Calculated properties

orthorhombic NbAuB [No. 63]; r2SCAN meta-GGA; mean atomic volume: 13.4 Å³/atom
tetragonal Bi$_2$O$_2$Se [No. 139]; r2SCAN+D4; mean atomic volume: 18.4 Å³/atom; vs experimental value: volume 18.49 Å³/atom (diffraction)
K4Au2O [I4/mmm]; r2SCAN+rVV10; mean atomic volume: 30.8 Å³/atom
orthorhombic Zr$_4$PdZn [No. 65]; r2SCAN meta-GGA; mean atomic volume: 20.3 Å³/atom